How well do first-principles methods describe DyCuAs2 (P4/nmm)?

Volume
- calculated, LDA+U: 17.43 Å³/atom
- calculated, PBEsol: 18.05 Å³/atom
- calculated, r2SCAN: 18.54 Å³/atom
- calculated, PBE: 18.84 Å³/atom
- calculated, SevenNet-l3i5 (machine-learned potential): 18.82 Å³/atom
- expt.: 18.57 Å³/atom (295 K, diffraction)

Lattice constant a
- calculated, PBEsol: 3.862 Å
- expt.: 3.884 Å (powder X-ray diffraction)

Lattice constant c
- calculated, PBEsol: 9.684 Å
- expt.: 9.847 Å (295 K, diffraction)
- expt.: 9.847 Å (powder X-ray diffraction)